Simulation summary

Within GGA-PBEsol, BaSr5Se3Te3 (space group Cm) (remark: doubtful) is found to have an electron effective mass m* of 0.36 m₀.
Cd6SeTe5 (space group P3m1) was studied in HSE, where its calculated electronic band gap equals 1.3 eV.
tetragonal AuCu₆Zn intermetallic (space group P4/mmm, #123) (with the lattice vectors of NiCu₆Zn) was studied in HSE, where its calculated electronic band gap equals 0.0 eV.
Within r2SCAN+rVV10, cubic tin lead telluride (SnPb₃Te₄) (space group Pm3̄m, #221) (remark: doubtful: the gap is so narrow that the bands may be inverted) is found to have an electron effective mass m* of 0.08 m₀.
Within HISS, tetragonal MnFeZn₄ intermetallic (space group P4/mmm, #123) (uniaxial strain ∥ [100]: +0.8%) is found to have a volume of 15 Å3/atom.
Within r²SCAN, zinc-blende BP (shear strain of +1.5% between the [110] and [001] directions) is found to have a lowest zone-centre optic mode frequency (negative when imaginary) of 809.4 cm⁻¹.
Cr3Si-type Nb₃Si (+3% equibiaxial strain in (001)) was studied in MS2, where its calculated electronic band gap equals 0.0 eV. As measured, unstrained Nb3Si (Pm-3n) has a band gap of 0 eV (a metal, no gap).
NaBiZr2O6 (space group Imm2) was studied in r²SCAN (remark: doubtful), where its electron effective mass m* equals 0.74 m₀.
Within r2SCAN+SOC, Li2PdH6 (space group Fm-3m) is found to have a calculated direct band gap of 4.092 eV.
YAg3Ge (space group P4mm) was studied in HSE (remark: without LO-TO splitting), where its ω_max(Γ) equals 219 cm⁻¹.
Within AFQMC, monoclinic KBO₂ (space group C2/m, #12) is found to have a cohesive energy (E_coh) of 5.540 eV atom⁻¹.
cubic TaMoW₂ intermetallic (space group Fm3̄m, #225) was studied in r²SCAN, where its volume equals 16 Å3/atom.
tetragonal lead nickel tin oxide (PbNi₂Sn₂O₇) (space group I4/mmm, #139) (with the lattice vectors of BaNi₂Sn₂O₇) was studied in SevenNet-0 (machine-learned potential) (remark: without LO-TO splitting), where its ω_max(Γ) equals 675 cm⁻¹.
Gd2N (space group R-3m) was studied in HSE, where its calculated electronic band gap equals 0.0 eV.
Within GGA-PBEsol, trigonal scandium indium nitride (ScIn₂N₃) (space group P3m1, #156) is found to have an electron effective mass m* of 0.13 m₀.
hexagonal lithium niobium oxide (LiNbO₂) (space group P6₃/mmc, #194) (uniaxial strain ∥ [112̄0]: +1%) was studied in optPBE-vdW, where its volume equals 10 Å3/atom. In experiments on unstrained LiNbO2 (P63/mmc), the volume is 9.66 Å³/atom (diffraction).